Calculated properties

| Formula | Space group | Case | Method | Remark | Result | lab value |
|---|---|---|---|---|---|---|
| hexagonal Al3Ga2NiSc3 | P-62m, #189 | - | N12 | - | atomic volume 16.7 A^3/atom | - |
| tetragonal Cd4SSe2Te | P-4m2, #115 | - | mBEEF | - | harmonic average of the effective mass of holes over crystal directions 0.293 m_e | - |
| tetragonal WTi4 | I4/m, #87 | - | DFT (PBEsol) | - | atomic volume 16.3 A^3/atom | - |
| monoclinic ordered KTe0.5S1.5 | Cc, #9 | - | DFT (PBEsol) | - | calculated smallest direct gap 2.395 eV | - |
| trigonal CuAcTeO6 | P312, #149 | +3.6% shear strain between [11-20] and [0001] | PBEsol0 | - | calculated bandgap energy 3.22 eV | - |
| orthorhombic YIn2Sc3N6 | Amm2, #38 | - | SevenNet-l3i5 (machine-learned potential) | - | formation energy per atom -1.13 eV/atom | - |
| orthorhombic Al9Nb2Mo | Fmmm, #69 | - | DFT (r2SCAN) | - | mean density of states in a window of roughly ±0.4 eV centred on EF 0.305 states/eV per atom | - |
| Pb2Sn2SeTe3 | R3m | +1% biaxial strain in the (0001) plane | PBEsol0 | doubtful: the cells may differ in a second way, such as a distortion that only some of them made, so their differences needn't come from the stated change | calculated bandgap energy 0.88 eV | - |
| ZrHfN2 | P-6m2 | - | BLYP | doubtful | mean carrier speed at the Fermi energy 4.697 10⁵ m/s | - |
| cubic double perovskite lead scandium niobate | - | - | DFT (PBEsol) | - | atomic volume 13.3 A^3/atom | - |
| rhombohedral PdB4 | R-3m, #166 | - | MACE-MPA-0 (machine-learned potential) | - | formation energy per atom 0.08 eV/atom | - |
| rhombohedral Al4In3P4As3 | R3m, #160 | - | DFT (PBEsol) | - | minimum optical phonon frequency ω_min at the Γ point (imaginary modes negative) 29.69 cm-1 | - |
| orthorhombic RuTi2Si2 | Immm, #71 | +1.6% biaxial strain in the (001) plane | PET-OMat-S (machine-learned potential) | - | minimum optical phonon frequency ω_min at the Γ point (imaginary modes negative) 133.0 cm-1 | - |
| cubic aluminum vanadate | F-43m, #216 | - | OFR2 | - | electron band mass 3.34 m_e | - |
| rhombohedral Ti2MgC | R3m, #160 | - | DFT (PBEsol) | - | mean density of states in a window of roughly ±0.2 eV centred on EF 0.693 states/eV per atom; mean carrier speed at the Fermi energy 2.698 10⁵ m/s; modulus of rigidity (Hill average) 35.61 GPa; Hill-averaged Young's modulus 95.64 GPa; elastic stiffness coefficient c11 229.5 GPa; elastic stiffness coefficient c12 77.71 GPa | - |
| 4H-silicon carbide | - | -3.6% biaxial strain in the (0001) plane | PBEsol+D3(BJ) | - | strain energy 56.72 meV/atom; mean biaxial stress (tension positive) -25.50 GPa | - |
| monoclinic In6Hg3Hf2La | C2/m, #12 | - | DFT (PBEsol) | - | calculated bandgap energy 0.00 eV | - |
| HfAuZn2 | F-43m | - | DFT (r2SCAN) | - | formation energy per atom -0.30 eV/atom | - |
| hexagonal MoHfSe2Te2 | P-6m2, #187 | - | r2SCAN+rVV10 | - | atomic volume 25.1 A^3/atom | - |
| orthorhombic Pb3BaSe4 | Cmmm, #65 | - | SCAN | - | calculated smallest direct gap 1.073 eV | - |
| orthorhombic Mo3Ti | Immm, #71 | - | hybrid DFT (HSE06) | - | atomic volume 15.3 A^3/atom | - |
| orthorhombic bismuth telluride | Pnma, #62 | - | vdW-DF2 | - | atomic volume 41.9 A^3/atom | Bi2Te3 (R-3m): volume 33.87 Å³/atom (diffraction) |
| MgZnGeSe4 | I-4 | on the lattice of ZnCdGeSe4 | DFT (PBEsol) | without LO-TO splitting | top zone-centre optical mode 277 cm-1 | - |
| cubic CdFrI3 | Pm-3m, #221 | - | PET-MAD-S 1.6 (machine-learned potential) | - | atomic volume 42.7 A^3/atom | - |